Sr2ScRuO6 (#225) / WC (remark: not the ground state) / computed band gap: 0.00 eV
tetragonal cesium azide (#140) / hybrid DFT (HSE06) / computed band gap: 5.45 eV
CrSeTe (#156) / hybrid DFT (HSE06) / computed band gap: 0.00 eV
indium sesquioxide (#148), +2.25% shear strain between [11-20] and [1-100] / DFT (PBEsol) / computed band gap: 1.15 eV [lab value: unstrained In2O3 (Ia-3): band gap 2.8 eV (indirect)]
Ag2TlBiCl6 (#146), +3% biaxial strain in the (0001) plane / DFT (r2SCAN) / computed band gap: 3.06 eV
LaNi2Mg (#166) / optB88-vdW / computed band gap: 0.00 eV
Ba3LaO4 (#139) / hybrid DFT (HSE06) / computed band gap: 0.00 eV
RbKAgNbO4 (I-4) / optB86b-vdW / computed band gap: 2.30 eV
CsSnSe3 (#2) / rev-vdW-DF2 / computed band gap: 1.14 eV
AlBP2 (#31), +2.4% uniaxial strain along [001], other dimensions held / hybrid DFT (HSE06) / computed band gap: 1.33 eV
GaAl5P3Sb3 (#25) / DFT (r2SCAN) / computed band gap: 0.42 eV
BaMg2N2 (#164), at 6 GPa / r2SCAN0 / computed band gap: 2.81 eV
CuTl3P2Te2 (#115) / DFT (r2SCAN) / computed band gap: 0.00 eV
Cd5ZnSe2Te4 (#156) / hybrid DFT (HSE06) / computed band gap: 1.15 eV
LaRuNAs (#129) / hybrid DFT (HSE06) / computed band gap: 0.00 eV
In4Sb2S3 (P-3m1) / HSE06+D3(BJ) / computed band gap: 0.00 eV
ordered In0.75Ga0.25P0.75As0.25 (#6) / hybrid DFT (HSE06) / computed band gap: 1.19 eV
Cs3F2Br (#164), -4.5% biaxial strain in the (10-10) plane / DFT (LDA) / computed band gap: 3.94 eV
CsRbSn2O3 (#166), at 1.5 GPa / hybrid DFT (HSE06) / computed band gap: 1.62 eV
Ge2C (#119) / hybrid DFT (HSE06) (remark: doubtful) / computed band gap: 0.39 eV
zinc metavanadate (#5) / hybrid DFT (HSE06) / computed band gap: 4.24 eV [lab value: ZnV2O6 (C2/m): band gap 2.09 eV (powder, diffuse reflectance)]
Ba2Ag2SeTeH2 (#99) / HISS+SOC / computed band gap: 2.50 eV
ordered Sc0.25Ga0.25Al0.5N (#156), at 3 GPa / WC / computed band gap: 3.00 eV
SnGeSi4 (#156), +0.8% uniaxial strain along [0001] / DFT (r2SCAN) / computed band gap: 0.00 eV
lead monoxide (#62), at 2 GPa / hybrid DFT (HSE06) / computed band gap: 2.42 eV [lab value: PbO (phase not stated) at ambient pressure: band gap 2.8 eV]
AuAl (#187) / DFT (r2SCAN) / computed band gap: 0.00 eV [lab value: AuAl (phase not stated): band gap 0 eV (metallic, no gap)]
Ga3AlBP5 (Imm2), on the lattice of Ga3AlBAs5 / DFT (PBEsol) / computed band gap: 0.81 eV
TaW3N4 (#35) / optPBE-vdW / computed band gap: 0.00 eV
TlBiF4 (#123) / hybrid DFT (HSE06) / computed band gap: 4.75 eV
AlB3N4 (P-4m2), at 12 GPa / BLYP / computed band gap: 3.69 eV
caesium hexafluorobromate (#166), +2.25% biaxial strain in the (11-20) plane / HISS+SOC / computed band gap: 5.66 eV
NiNbTe (#156), on the lattice of NiSbTe / rVV10 / computed band gap: 0.00 eV